{"compound": "orthorhombic ordered AlAs0.2Sb0.8", "space_group": "Imm2", "system": "at 1 GPa", "method": "HSE", "theoretical band gap [eV]": 1.55}
{"compound": "MgAuGaSe3", "space_group": "Cm", "method": "rMS-RPBEl", "remark": "doubtful: it includes the strain energy of another functional's geometry", "formation energy [eV/atom]": -0.55}
{"compound": "rhombohedral NaCd2InBr6", "space_group": "R3", "method": "r2SCAN+rVV10", "theoretical band gap [eV]": 1.37}
{"compound": "tetragonal Ag4CuGaAs", "space_group": "P4/mmm", "method": "HISS+SOC", "remark": "doubtful: it relaxed to a cell whose proportions differ from the given one's by over 8%", "volume [Å³/atom]": 17.7}
{"compound": "tetragonal Ti4Mo", "space_group": "I4/m", "method": "HSE", "density of states within about 0.2 eV of the Fermi level [states/eV per atom]": 1.062}
{"compound": "tetragonal SrNiRuGe2", "space_group": "I-4m2", "method": "DFT-LDA", "density of states within about 0.2 eV of the Fermi level [states/eV per atom]": 0.381}
{"compound": "TaW7", "space_group": "P4/mmm", "method": "DFT-LDA", "remark": "doubtful: it includes the strain energy of another functional's geometry", "formation energy [eV/atom]": -0.04}
{"compound": "rhombohedral Hf2Ti3Mn", "space_group": "R-3m", "method": "SCAN", "formation energy [eV/atom]": 0.00}
{"compound": "monoclinic Mg2SnGe2O8", "space_group": "C2/m", "method": "r²SCAN", "mean electron effective mass [m_e]": 0.33}
{"compound": "tetragonal WPd6Zn", "space_group": "P4/mmm", "method": "MS-B86bl", "density of states within about 0.2 eV of the Fermi level [states/eV per atom]": 0.340}
{"compound": "tetragonal Na2HgS2", "space_group": "I4/mmm", "method": "PET-OMat-S (machine-learned potential)", "volume [Å³/atom]": 26.7}
{"compound": "monoclinic niobium diarsenide", "space_group": "C2/m", "system": "+3% biaxial strain in the (100) plane, other dimensions held", "method": "rSCAN", "theoretical band gap [eV]": 0.00, "expt.": "unstrained NbAs2 (C2/m): band gap 0 eV (a metal, no gap)"}
{"compound": "tetragonal zirconium germanate", "space_group": "I4_1/a", "system": "+0.75% biaxial strain in the (001) plane", "method": "DSH", "theoretical band gap [eV]": 6.94}
{"compound": "Li3TaSe2Te2", "space_group": "Cmm2", "system": "+0.75% uniaxial strain along [010]", "method": "GGA-PBEsol", "volume [Å³/atom]": 32.2}
{"compound": "monoclinic MoNbW2C2", "space_group": "Pm", "method": "r2SCAN+rVV10", "volume [Å³/atom]": 12.8}
{"compound": "monoclinic Ba2Cu2Cd2S5", "space_group": "C2/m", "system": "+1% uniaxial strain along [001]", "method": "DD-RSH-CAM+SOC", "theoretical smallest direct gap [eV]": 2.728, "expt.": "unstrained Ba2Cu2Cd2S5 (C2/m): band gap 2.21 eV (UV-vis diffuse reflectance)"}
{"compound": "wurtzite magnesium selenide", "space_group": "P6_3mc", "system": "+1.2% biaxial strain in the (11-20) plane", "method": "PET-OMat-S (machine-learned potential)", "mean lattice thermal conductivity at 300 K [W/(m K)]": 18.90, "lattice thermal conductivity across the c axis at 300 K [W/(m K)]": 17.90, "lattice thermal conductivity along the c axis at 300 K [W/(m K)]": 20.91, "mean lattice thermal conductivity at 300 K with a single isotope of each element [W/(m K)]": 20.39}
{"compound": "BaV2PdO8", "space_group": "P-3", "method": "AM05", "theoretical band gap [eV]": 1.75}
{"compound": "trigonal AlSiO3", "space_group": "P-31m", "method": "PET-MAD-S 1.6 (machine-learned potential)", "remark": "without LO-TO splitting", "highest zone-center phonon frequency [cm-1]": 911}
{"compound": "monoclinic K2YBiTe4", "space_group": "P2/m", "method": "PET-OMat-S (machine-learned potential)", "volume [Å³/atom]": 37.2}
{"compound": "rhombohedral SrHfF6", "space_group": "R-3m", "method": "rev-vdW-DF2", "volume [Å³/atom]": 14.2, "expt.": "SrHfF6 (P21/c): volume 15.94 Å³/atom (293 K, diffraction)"}
{"compound": "cubic Gd3GaO", "space_group": "Pm-3m", "system": "-2.4% uniaxial strain along [001]", "method": "MACE-MPA-0 (machine-learned potential)", "remark": "not the ground state", "lowest optical phonon at the zone centre (negative if imaginary) [cm⁻¹]": 77.17}
{"compound": "monoclinic ordered LaSn0.25Ge0.75", "space_group": "Cm", "method": "GGA-PBEsol", "bulk modulus [GPa]": 67}
{"compound": "hexagonal potassium phosphide", "space_group": "P6_3/mmc", "system": "+3.6% biaxial strain in the (0001) plane", "method": "r²SCAN", "strain normal to the (0001) plane [%]": -0.877}
{"compound": "GaAl2B2N5", "space_group": "Imm2", "method": "PET-OMAD-S (machine-learned potential)", "volume [Å³/atom]": 8.6}
{"compound": "cubic LiRuGa2", "space_group": "Fm-3m", "method": "MS2", "theoretical band gap [eV]": 0.00}
{"compound": "trigonal InGa5Bi6", "space_group": "P3m1", "system": "-3% biaxial strain in the (0001) plane", "method": "GGA-PBEsol", "volume [Å³/atom]": 31.5}
{"compound": "NaSc2BiO6", "space_group": "R3", "system": "at 8 GPa", "method": "DD-r2SCANH", "theoretical band gap [eV]": 4.28}
{"compound": "orthorhombic Al2B3As3Sb2", "space_group": "Imm2", "system": "at 16 GPa", "method": "GGA-PBEsol", "volume [Å³/atom]": 16.3}
{"compound": "tetragonal aluminum niobate", "space_group": "I4_1md", "method": "r²SCAN", "mean electron effective mass [m_e]": 2.01}
{"compound": "MgZnAg2", "space_group": "Fm-3m", "method": "r²SCAN", "phonon-limited resistivity at 300 K [μΩ cm]": 4.7}
{"compound": "monoclinic Zn2Sn2AsSb3", "space_group": "C2", "method": "SevenNet-l3i5 (machine-learned potential)", "formation energy [eV/atom]": -0.10}